DFT results

I1 Li1 O3 (space group #173) by DFT (PBE) -> ε(0) 8; vs measured: static permittivity = 6.6 (for longitudinal-wave transducer element)
O4 V1 Y1 (space group #141) by revPBE+D3 -> ε(0) 12; vs measured: static permittivity = 9.9 (polycrystal, microwave dielectric measurement)